DFT results

Experimentally, S (orthorhombic, Fddd) has a bulk modulus of 7.7 GPa. We ran DFT (PBEsol) on trigonal S [#152] and found that its bulk modulus is 12 GPa.

We ran DFT-LDA on hexagonal GaP [#194] and found that its electronic density of states near the Fermi level (within about 0.2 eV) is 0.358 states/eV per atom and its ΔE relative to the ZB phase is 395.8 meV/atom.

We ran DFT (r2SCAN) on Sr2HfNbO6 [I4/m] (remark: doubtful: it includes the strain energy of another functional's geometry) and found that its formation energy from the elements is -3.4 eV per atom.

When tetragonal Be<sub>2</sub>PtRu [P4/mmm] (at 6 GPa) is calculated with DFT (PBEsol) (remark: without LO-TO splitting), the highest optical phonon frequency at Γ is 523 1/cm.

We ran hybrid DFT (HSE06) on a sheet of CdZnBr4 and found that its EA is 3.5 eV.

We ran GFN1-xTB (tight binding) on cubic ZrS$_{2}$ [#225] and found that its volume is 20 Å³ per atom.

In the lab, ThPb (I41/amd) shows a volume of 29.15 Å³/atom (diffraction). When ThPb [I41/amd] is calculated with DFT (r2SCAN), the volume is 31 Å³ per atom.

When hexagonal Sn$_{6}$Mn$_{3}$Fe$_{3}$Sc [#183] is calculated with SevenNet-0 (machine-learned potential) (remark: without LO-TO splitting), the highest optical phonon frequency at Γ is 249 1/cm.